| Formula | Symmetry | Case | Theory | Remark | Result | experiment |
|---|---|---|---|---|---|---|
| Ba2LaNbO6 | I4/m | - | MGGAC | - | computed energy band gap 3.79 eV | - |
| monoclinic magnesium lead tin selenide (MgPb2SnSe4) | C2/m, no. 12 | P = 3 GPa | HSE06 | without LO-TO splitting | top zone-centre optical mode 213 cm-1 | - |
| tetragonal Pt4Pd6LiAu intermetallic | I4/mmm, no. 139 | - | MACE-MPA-0 (machine-learned potential) | - | lowest zone-centre optic mode frequency (negative when imaginary) 52.66 cm-1 | - |
| tetragonal potassium mercury tin selenide (K2HgSnSe4) | I-42m, no. 121 | ε_biax = -3% in the (001) plane | r2SCANh | - | volume 27.5 Å3/atom | unstrained K2HgSnSe4 (I-42m): volume 28.27 Å³/atom (diffraction) |
| tetragonal YScGa2O4Se2 | I4mm, no. 107 | - | PBEsol | - | hole eff. mass (directional harmonic avg.) 0.693 mₑ; G_VRH 49.98 GPa; polycrystalline Young's modulus (Hill) 130.2 GPa; highest Γ-point phonon frequency of the simulation cell 633.7 cm-1; excess enthalpy over a mechanical mixture of P4mm YGaO2Se and P4mm ScGaO2Se 0.445 meV atom⁻¹; Hill-averaged Poisson ratio 0.303 | - |
| trigonal zirconium tantalum vanadium nitride (Zr2TaVN4) | P3m1, no. 156 | - | LDA | - | volume 10.4 Å3/atom | - |
| M-type LuTaO4 | C2/c | - | MACE-MPA-0 (machine-learned potential) | - | highest Γ-point phonon frequency of the simulation cell 793.7 cm-1 | - |
| ScTiFe4 | F-43m | - | r²SCAN | doubtful | density of states within about 0.2 eV of the Fermi energy 0.390 states/eV per atom; spin polarization P close to the Fermi level -14.93 %; maximum atom-resolved spin moment 2.540 μB | - |
| orthorhombic WAg3 intermetallic | Pmmm, no. 47 | - | SG4 | - | volume 16.3 Å3/atom | - |
| tetragonal iron aluminum germanide (FeAlGe) | P4/nmm, no. 129 | - | HSE06 | - | lowest zone-centre optic mode frequency (negative when imaginary) 152.0 cm-1 | - |
| hexagonal HfAuAl intermetallic | P-6m2, no. 187 | - | optPBE-vdW | - | volume 18.4 Å3/atom | - |
| ZrGeO4 | I41/a | +0.8% biaxial strain in the (100) plane | r²SCAN | - | strain energy E_s 1.561 meV atom⁻¹; average in-plane stress (σ_xx + σ_yy)/2 (tensile > 0) 2.946 GPa | - |